DFT results

Q: What does r2SCAN+rVV10 give for B1 N2 Sb1 [P3m1] (remark: doubtful: the average over energy may be far from the value at the Fermi level itself, and can even change the other way)?
A: The electronic DOS in a window of about ±0.4 eV centered on the Fermi energy is 0.016 states/eV per atom.

Q: What does PBE+U give for ordered Zr<sub>0.25</sub>Hf<sub>0.75</sub>O<sub>2</sub> [C222] (remark: doubtful)?
A: The hole effective mass (harmonic mean over directions) is 1.899 m0.

Q: What does r²SCAN give for Zr on the Ta site (Zr<sub>Ta</sub>) in C3 Hf1 Ta2 [C2/m] (1 of 10 replaced)?
A: The substitution energy E<sub>sub</sub> is -0.71 eV.

Q: What does HSEsol give for a two-dimensional structure of Cl1 I1 Pb1 (remark: doubtful)?
A: The electron affinity (EA) is 3.76 eV.

Q: What does r²SCAN give for Bi substituting for Sn in SnSiO4 [Cmmm] (1 in 4) (remark: doubtful)?
A: The theoretical widest gap in the density of states around E<sub>F</sub> is 1.291 eV.

Q: What does GGA-PBEsol give for the (001) surface of CoB [Pnma] (7.8 Å film)?
A: The work function Φ is 5.19 eV.

Task: estimate the PET-OMat-S (machine-learned potential) result for FeCoNi2 [Pmmm].
Answer: cell volume per atom 11.0 Å3/atom

In experiments on In0.75Ga0.25P (P63mc), the band gap is 1.6 eV (nanostructure, 10 K, photoluminescence assigned to band-to-band emission).
Task: estimate the HSE06 result for neutral antisite In on the Ga sublattice (In<sub>Ga</sub>) in ordered In<sub>0.75</sub>Ga<sub>0.25</sub>P [Cm] (supercell of 32 atoms) (remark: doubtful).
Answer: theoretical widest gap in the density of states around E<sub>F</sub> 1.527 eV